r²SCAN+SOC predicts that AuCu2Sn3 (space group P-3m1) has a mean density of states in a window of roughly ±0.4 eV centred on E<sub>F</sub> of 0.308 states/eV per atom.
GGA-PBEsol predicts that In2 Ni1 (space group Fddd, No. 70) has a lowest Γ-point phonon frequency excluding acoustic modes (imaginary reported as negative) of 52.38 cm⁻¹.
TM gives the (10-10) surface plane of Ag1 In3 Pt2 Y3 (space group P-62m, No. 189) (6.7 Å film) a mean density of states in a window of roughly ±0.2 eV centred on E<sub>F</sub> of 0.880 states/eV per atom.
r²SCAN+D3(BJ) gives Ca2 Sr1 Te3 (space group Immm, No. 71) a direction-averaged hole mass m<sub>h</sub> (harmonic mean) of 0.355 m0.
TM gives the (100) surface plane of Ag1 Pt1 Sc1 (space group P4/nmm, No. 129) (8.7 Å film) (remark: doubtful: it includes the strain energy of another functional's geometry) an E<sub>surf</sub> of 1.84 J m-2.
PET-MAD-S 1.6 (machine-learned potential) gives FrZnBi (space group P-6m2) an enthalpy of formation of -0.35 eV/atom.
optPBE-vdW gives Cu7 Zn2 (space group P-62m, No. 189) a mean density of states in a window of roughly ±0.4 eV centred on E<sub>F</sub> of 0.281 states/eV per atom.
DFT-LDA predicts that Cl12 Cs1 I2 Rb1 (space group R-3m, No. 166) (remark: doubtful) has an electron band mass of 0.39 m0.
SevenNet-l3i5 (machine-learned potential) gives Al1 La1 Zn3 (space group I4mm, No. 107) an elastic stiffness constant C<sub>44</sub> of 19.00 GPa, an isotropic Poisson ratio (VRH) of 0.370, a polycrystalline longitudinal sound velocity of 3.715 km s⁻¹, an aggregate shear-wave velocity V<sub>S</sub> of 1.685 km s⁻¹ and a Debye temperature from elastic wave velocities of 207.6 K.
PBEsol+D3(BJ) predicts that Ca4Mg (space group I4/m) (remark: doubtful: it includes the strain energy of another functional's geometry) has an enthalpy of formation of 0.01 eV/atom.
r²SCAN gives CuMoO<sub>4</sub>-III (space group P-1, No. 2) (remark: not the ground state) a V/N of 11.1 A^3/atom. When it is measured, the volume is 11.13 Å³/atom (diffraction).
r²SCAN+SOC gives a Pb dopant on an Al site (4-fold site) in Al4 Ca1 Pt1 (space group P2<sub>1</sub>/m, No. 11) (1 in 16) (remark: doubtful: it includes the strain energy of another functional's geometry) a substitution energy E<sub>sub</sub> of 1.48 eV.
PET-OMat-S (machine-learned potential) gives Pd10 S1 Se1 (space group P-1, No. 2) a K<sub>0</sub> of 140 GPa.
HSE gives InAl2PAs2 (space group C2/m) a calculated E<sub>gap</sub> of 0.00 eV.
DFT-LDA gives the (001) surface of Ba2PN3 (space group P-1) (18.8 Å film) an E<sub>vac</sub> − E<sub>VBM</sub> of 2.86 eV.
r²SCAN gives Ba2 Br1 C1 I1 N2 (space group P1, No. 1) a V/N of 29.2 A^3/atom.